Calculated properties

brannerite-type MgV2O6 [C2/m]; LDA; lattice constant a: 9.139 Å; lattice constant b: 3.450 Å; lattice constant c: 6.548 Å; cell angle β: 114.11 degrees; vs expt.: a = 9.296, b = 3.5, c = 6.741 Å (monoclinic brannerite-type, powder XRD, on the paper's own axes)